Within B1WC, MgTe [F-43m] is found to have a computed band gap of 3.2 eV. In the lab, it shows a band gap of 3.6 eV.
ordered Sc2Hf0.5Ti0.5Ir3 [C2/m] was studied in r2SCAN+SOC, where its density of states N(E) averaged over approximately E_F ± 0.4 eV equals 0.447 states/eV per atom.
Within rVV10, ordered Mg2Ta0.5Nb0.5N3 [C2] is found to have a cell volume per atom of 11 Å^3/atom.
Within DFT-PBEsol, MgScRu [P-62m] is found to have a heat of formation of -0.2 eV atom⁻¹.
Within r2SCAN+D3(BJ)+SOC, Y3Au2Ag [P4/mmm] is found to have a cell volume per atom of 23 Å^3/atom.
K4H3F [I4/mmm] was studied in DFT-PBEsol, where its static dielectric constant ε_0 equals 8.
MoRu [Pmma] (constrained to the MoPt lattice) was studied in DFT (LDA), where its density of states N(E) averaged over approximately E_F ± 0.2 eV equals 1.309 states/eV per atom.
Within DFT-r2SCAN, Ba3HfZr2O9 [P-3m1] (+2.25% [0001]/[11-20] shear strain) (remark: without LO-TO splitting) is found to have a maximum zone-center phonon frequency (no LO-TO splitting) of 790 cm^-1.